| formula | space group | system | functional | remark | result | measured |
|---|---|---|---|---|---|---|
| ScH2F | P4/mmm | - | SCAN | - | theoretical bandgap 2.66 eV | - |
| GeSi3 | P3m1 | +2% biaxial strain in the (10-10) plane | PBE | - | volume 21.9 Å³/atom | - |
| AlGa6N3As4 | R3m | +1% biaxial strain in the (0001) plane | PBE+D3(BJ) | - | strain energy 1.901 meV atom⁻¹; avg. in-plane stress (+ = tension) 1.669 GPa | - |
| Nb6TaN7 | R-3 | at 6 GPa | r²SCAN | - | unit-cell edge length a 8.271 Å; c 7.493 Å; crystal density 9.386 g/cc; average distance from each atom to its closest neighbor 2.132 Å; shortest Ta nearest-neighbour distance 2.109 Å; longest Ta–X distance (X = first-shell neighbor) 2.109 Å | - |
| Os2RbO6 | Fd-3m | - | MACE-MPA-0 (machine-learned potential) | - | volume 14.9 Å³/atom | volume 14.37 Å³/atom (300 K, diffraction) |
| rock-salt SnTe | Fm-3m | -3% biaxial strain in the (001) plane | PBE | - | volume 30.9 Å³/atom | unstrained SnTe (Fm-3m): volume 31.55 Å³/atom (diffraction) |
| ZnCdO2 | P4/mmm | - | LDA | doubtful: it includes the strain energy of another functional's geometry | formation energy per atom -1.13 eV per atom | - |
| rock-salt magnesium telluride | - | +2% uniaxial strain along [111], other dimensions held | PET-OMAD-S+D3(BJ) (machine-learned potential) | - | strain energy 2.548 meV atom⁻¹; uniaxial stress (+ tensile, − compressive) 1.648 GPa | - |
| VHfSi4 | Amm2 | - | PBEsol | - | DOS near E_F (about ±0.2 eV) 0.587 states/eV per atom | - |
| LiAlS2 (lithium aluminum disulfide) | P3m1 | -3% biaxial strain in the (0001) plane | PBEsol | - | volume 18.8 Å³/atom | - |
| Sn4S2SeTe | - | sheet, on the lattice of Ge4S2SeTe | PBEsol | - | effective mass of electrons 1.60 m_0 | - |
| MoHfP2 | Imm2 | - | PBE | - | longest Hf–X distance (X = first-shell neighbor) 2.619 Å | - |